Calculated properties

Compound, Symmetry, System, Method, Remark, Result, measured
Fe6 Ni1 Pd1, "P4/mmm, No. 123", -, optB88-vdW, -, computed energy gap 0.00 eV, -
rutile NbO2, "P4_2/mnm, No. 136", -, PBEsol, -, electronic density of states near the Fermi level (within about 0.2 eV) 0.495 states/eV per atom; polycrystalline shear modulus in the Voigt-Reuss-Hill approximation 99.15 GPa; VRH Young's modulus 263.2 GPa; single-crystal elastic constant C11 339.0 GPa; single-crystal elastic constant C12 257.6 GPa; single-crystal elastic constant C13 183.2 GPa, "NbO2 (tetragonal, I41/a): shear modulus 97.19 GPa (296 K, Hill average from single-crystal constants, ultrasonic pulse)"
Sr2NF, R-3m, -, optB88-vdW, -, lowest optical phonon frequency at Γ (imaginary shown as negative) 111.8 cm⁻¹, -
SnSi3CGe3, Amm2, -2% uniaxial strain along [010], PBEsol, -, atomic volume 18.3 A^3/atom, -
zincblende ZnS, -, +0.8% uniaxial strain along [111], PBEsol, without LO-TO splitting, top zone-centre optical mode 279 cm⁻¹, unstrained ZnS (F-43m): highest zone-centre phonon 277 cm⁻¹ (Raman scattering at room temperature)
C6 Hf1 Ta5, "P-3m1, No. 164", +2.4% uniaxial strain along [0001], WC, -, computed energy gap 0.00 eV, -
Hf3 Si4 Zr1, "Pmm2, No. 25", -, PET-OMAD-S (machine-learned potential), -, lowest optical phonon frequency at Γ (imaginary shown as negative) -100.1 cm⁻¹, -
Ba2 O6 Ti1 Zr1, "P4/mmm, No. 123", -, PBEsol, -, atomic volume 13.6 A^3/atom, -
Hf1 S1 Te1, -, two-dimensional structure, PBE, doubtful, workfunction 4.69 eV, -
Mg1 O1, "Fm-3m, No. 225", -, PBEsol, -, bulk modulus B 158 GPa, "bulk modulus 167 GPa (rock-salt, extrapolated to the athermal limit)"
Ge1 Pt2 Si1, "Pmn2_1, No. 31", -, PBEsol, -, electronic density of states near the Fermi level (within about 0.2 eV) 0.229 states/eV per atom, -
Cu2SeTe, P-6m2, -, PBE, -, computed energy gap 0.00 eV, -
Mn2 Ni2 O9 W2, "P-3c1, No. 165", -, PBE+U, -, atomic volume 11.5 A^3/atom, -
NbMo2CN2, P-6m2, +0.5% biaxial strain in the (11-20) plane, PBEsol, -, a-axis lattice constant 2.904 angstrom; unit-cell parameter c 8.489 angstrom; volumetric mass density 8.735 g/cc; mean nearest-neighbour (NN) spacing 2.183 angstrom; shortest Mo–X distance (X in the first shell) 2.177 angstrom; maximum distance from Mo to its first-shell neighbors 2.183 angstrom, -
Ir1 Si4 Ti3, "Pm, No. 6", -1.6% biaxial strain in the (001) plane, r2SCAN, -, a-axis lattice constant 4.837 angstrom; lattice parameter b 3.700 angstrom; unit-cell parameter c 6.354 angstrom; volumetric mass density 6.548 g/cc; mean nearest-neighbour (NN) spacing 2.447 angstrom; shortest Ir–X distance (X in the first shell) 2.447 angstrom, -
rocksalt CaS, "Fm-3m, No. 225", -, PET-OMAD-S (machine-learned potential), -, longitudinal wave velocity of the polycrystalline aggregate 6.554 km s⁻¹; isotropic aggregate VS 3.870 km s⁻¹; ΘD (elastic) 453.2 K, -